Simulation summary

r²SCAN run on LaBiAl2O6 in P-3m1, on the lattice of LaYAl2O6 finished: calculated E_g^dir = 3.109 eV
HSE12s+SOC run on HfZr3Sb2P2 in P3m1, -1.5% biaxial strain in the (10-10) plane finished: calculated energy band gap = 0.00 eV
r2SCAN+SOC run on UNiBi2 in P4/nmm (remark: not the ground state) finished: calculated energy band gap = 0.00 eV
r²SCAN run on BaSrGeS4 in P21/m, -0.8% uniaxial strain along [100] finished: volume per atom = 26.7 A^3/atom
HSE run on Na2CdSiSe4 in I-42m finished: volume per atom = 28.1 A^3/atom
r2SCAN+rVV10 run on HfCrN in P4/nmm, +2% uniaxial strain along [001], other dimensions held finished: DOS near E_F (about ±0.2 eV) = 0.464 states/eV per atom, E_strained − E_unstrained = 5.789 meV/atom, σ (uniaxial, tension positive) = 8.114 GPa
HSE06+D3 run on C6Cl4O2 in P21/c, +4.5% biaxial strain in the (001) plane finished: volume per atom = 18.6 A^3/atom [experimental value: unstrained C6Cl4O2 (P21/c): volume = 16.71 Å³/atom (123 K, diffraction)]
GGA-PBEsol run on Mn2Ga5 in P4/mbm, at 12 GPa finished: lattice parameter a = 8.457 Å, unit cell dimension c = 2.589 Å, density = 8.224 g cm⁻³, nearest-neighbor distance averaged over all atoms = 2.526 Å, minimum first-shell distance around Ga = 2.494 Å, longest center-to-vertex distance in the Ga coordination polyhedron = 2.782 Å [experimental value: Mn2Ga5 (Mn2Hg5 type, P4/mbm) at ambient pressure: a = 8.803, c = 2.694 Å]
LDA run on Hg3Ag in Pmm2 finished: DOS near E_F (about ±0.2 eV) = 0.285 states/eV per atom, average electron speed at the Fermi level = 10.55 10⁵ m/s
CHGNet 0.3.0 (machine-learned potential) run on La2NiTiO6 in R-3 (remark: not the ground state; without LO-TO splitting) finished: highest-frequency Γ mode without LO–TO splitting = 598 cm⁻¹
r²SCAN run on C14 YOs2 in P63/mmc, +1.2% biaxial strain in the (0001) plane finished: volume per atom = 18.0 A^3/atom
GGA-PBEsol run on TiTa2NiSi4 in Pmm2, at 1.5 GPa finished: calculated energy band gap = 0.00 eV
r2SCAN+rVV10 run on GeSc2S2Te2 in Imm2, +1.5% uniaxial strain along [010], other dimensions held finished: E_strained − E_unstrained = 2.449 meV/atom, σ (uniaxial, tension positive) = 2.044 GPa
HSE run on NiAgCu5 in R3m, +2% biaxial strain in the (0001) plane finished: DOS near E_F (about ±0.2 eV) = 0.322 states/eV per atom, E_strained − E_unstrained = 7.202 meV/atom, average in-plane stress (σ_xx + σ_yy)/2 (tensile > 0) = 3.936 GPa
HSEsol run on 2H-CuAlO2 in P63/mmc, +0.5% biaxial strain in the (10-10) plane finished: calculated energy band gap = 3.39 eV
AM05 run on La2CrAlO6 in P4/mmm (remark: not the ground state) finished: net spin moment = 0.30 μB/atom
r²SCAN run on HfPt2SSe5 in P3m1 finished: calculated E_g^dir = 1.003 eV
vdW-DF3-opt2 run on SrY4S5 in R-3m (remark: doubtful) finished: DOS near E_F (about ±0.2 eV) = 0.364 states/eV per atom
HSE run on plumbic oxide in Pnma, +1.5% biaxial strain in the (010) plane (remark: doubtful) finished: calculated E_g^dir = 0.663 eV
GGA-PBEsol run on Ag5In2 in P-1 finished: calculated energy band gap = 0.00 eV
r2SCAN-L run on Ta2Cr3Ru in R-3m finished: calculated energy band gap = 0.00 eV
HSE run on Bi8Te3 in R-3m finished: calculated energy band gap = 0.00 eV
r²SCAN run on diniobium pentoxide in Pmma finished: longest center-to-vertex distance in the O coordination polyhedron = 2.137 Å
LDA run on MgCd2ZnSe4 in P-42m finished: calculated energy band gap = 1.06 eV
OFR2 run on Mo2TiSiC4 in P3m1 finished: DOS near E_F (about ±0.2 eV) = 0.528 states/eV per atom
AM05 run on MgMo5Te8 in F-43m finished: volume per atom = 26.0 A^3/atom
evGW@r2SCAN run on AuScO2 in R-3m finished: calculated E_g^dir = 3.660 eV
PET-MAD-S 1.6 (machine-learned potential) run on AuAl in P21/m (remark: doubtful: it relaxed to a cell whose proportions differ from the given one's by over 8%) finished: volume per atom = 17.4 A^3/atom
EAM (force field) run on Ni7Pt2 in P-31m finished: lowest zone-center optical phonon frequency (negative if imaginary) = 87.37 cm⁻¹
PET-MAD-S 1.6 (machine-learned potential) run on Ru2B3 in P63/mmc, +2% biaxial strain in the (11-20) plane, other dimensions held finished: E_strained − E_unstrained = 17.28 meV/atom, average in-plane stress (σ_xx + σ_yy)/2 (tensile > 0) = 14.17 GPa
PET-OMat-S (machine-learned potential) run on Fe3Ir5CoNi in Pm finished: lowest zone-center optical phonon frequency (negative if imaginary) = 98.12 cm⁻¹
r²SCAN run on Ti5Pt3Ni2Ge5 in C2, at 15 GPa finished: volume per atom = 15.3 A^3/atom